First-principles data

r2SCAN run on TlB3O5 (C2/c) finished: V/N = 10.9 Å3/atom; vs experiment: TlB3O5 (P212121): volume 12.18 Å³/atom (diffraction)
r2SCAN+rVV10 run on AuGaTe2 (I-42d, No. 122) finished: V/N = 29.7 Å3/atom
r2SCAN run on Ag8Ga7MoTe4S12 (P1) finished: V/N = 23.6 Å3/atom
r2SCAN run on half-Heusler HfRhAs (F-43m, No. 216) finished: V/N = 18.4 Å3/atom
r2SCAN+rVV10 run on K2MoO(O2)F4 (Cmc21, No. 36) finished: V/N = 15.0 Å3/atom
r2SCAN run on KAg3Au2 (P6/mmm, No. 191) finished: V/N = 21.7 Å3/atom
r2SCAN+rVV10 run on AgHg2BS4 (Pmn21) finished: V/N = 20.5 Å3/atom
r2SCAN run on Ti5C3O2 (C2/m, No. 12) finished: V/N = 10.0 Å3/atom